DFT results

Compound, Symmetry, System, experiment, Method, Remark, Result
hexagonal ordered Si₀.₅Sn₀.₅, P6₃mc, -, -, PW91, -, volume 28 Å³ per atom
TiO2(B), C2/m, -, "TiO2 (anatase, I41/amd): hole mass = 0.8 m_e", LDA, -, hole eff. mass (directional harmonic avg.) 3.711 m_0
trigonal Al₂Cu, P3̄m1, -, -, PBEsol, without LO-TO splitting, highest-frequency Γ mode without LO–TO splitting 347 1/cm
cubic Fe₃NiO, Pm3̄m, -, -, PBEsol, -, volume 10 Å³ per atom
sphalerite zinc monoselenide, -, biaxially strained by -2% in the (001) plane, "unstrained ZnSe (cubic, F-43m): band gap = 2.6 eV", GW (G0W0@PBE), -, calculated energy gap 2.4 eV
hexagonal La₃AgSiS₇, P6₃, biaxially strained by -0.5% in the (0001) plane, -, SevenNet-l3i5 (machine-learned potential), -, energy relative to the unstrained structure 0.341 meV atom⁻¹; average in-plane stress (tensile positive) -0.475 GPa
tetragonal InAgO, P4/mmm, -, -, PBEsol, -, C44 2.79 GPa
WTaS₄, -, freestanding sheet, -, vdW-DF-cx, -, density of electronic states g(E) within roughly 0.2 eV on either side of the Fermi level 0.421 states/eV per atom
cubic Co (cobalt metal), Fm3̄m, treated as non-magnetic, Co (Fm-3m): volume = 11.17 Å³/atom (diffraction), r²SCAN, -, volume 10 Å³ per atom
YSc2InN4, R3m, "-3.6% biaxial strain in the (0001) plane, other dimensions held", -, PBEsol, -, effective mass of electrons 0.36 m_0
trigonal In₃Ga₃N₄As₂, P3m1, +2.25% [0001] uniaxial strain, -, PBE+D3, -, density of electronic states g(E) within roughly 0.4 eV on either side of the Fermi level 0.184 states/eV per atom
trigonal PbAl₂HfO₆, P3̄m1, -, -, PBE, -, effective mass of electrons 1.06 m_0